DFT results

orthorhombic Ti4B4O [Pmmm], treated as non-magnetic
functional: DFT (r2SCAN)
volume: 9.7 Å3/atom

cubic magnesium molybdenum oxide (MgMoO4) [F-43m]
functional: DFT (r2SCAN)
volume: 25.9 Å3/atom
measured: MgMoO4 (C2/m): volume = 13.23 Å³/atom (293 K, diffraction)

V2O5 [I41]
functional: r2SCAN+U
volume: 23.9 Å3/atom
measured: V2O5 (Pmmn): volume = 12.65 Å³/atom (diffraction)

trigonal calcium gold hydride (Ca2AuH3) [P-3m1]
functional: DFT (r2SCAN)
volume: 15.0 Å3/atom

monoclinic Tl2CN2 [C2/m]
functional: rev-vdW-DF2
volume: 21.2 Å3/atom

orthorhombic I
functional: r2SCAN+rVV10
volume: 40.7 Å3/atom
measured: volume = 42.63 Å³/atom (diffraction)

YMoN3 [Pnma]
functional: DFT (r2SCAN)
volume: 14.7 Å3/atom

orthorhombic aluminum molybdenum oxide (AlMoO4) [Cmmm]
functional: r2SCAN+U
volume: 10.0 Å3/atom

orthorhombic YNiZn intermetallic [Pnma]
functional: DFT-PBE
volume: 18.0 Å3/atom

rhombohedral thorium titanium hydride (Th2Ti4H9) [R3]
functional: DFT (r2SCAN)
volume: 10.7 Å3/atom

hexagonal magnesium copper boride (Mg3CuB4) [P-6m2]
functional: DFT (r2SCAN)
volume: 11.3 Å3/atom

double perovskite Mn3TeO6
functional: DFT (r2SCAN)
volume: 11.2 Å3/atom
measured: Mn3TeO6 (R-3): volume = 12.11 Å³/atom (293 K, diffraction)